DFT results

DFT-PBE predicts that A15 Nb3Ga (uniaxial [001] strain of +3%) has a calculated band gap Eg of 0.00 eV. In experiments on unstrained Nb3Ga (Pm-3n), the band gap is 0 eV (a metal, no gap).

HSE06@PBE predicts that MgZnSe2 (magnesium zinc selenide) (space group R-3m) (uniaxial [0001] strain of -2%) has a calculated band gap Eg of 1.09 eV.

DFT-HSE06 predicts that pyrochlore AgTaO3 (space group Fd-3m) has a calculated band gap Eg of 2.49 eV.

DFT-PBEsol gives Fe2Co7Ni (space group P3m1) a calculated band gap Eg of 0.00 eV.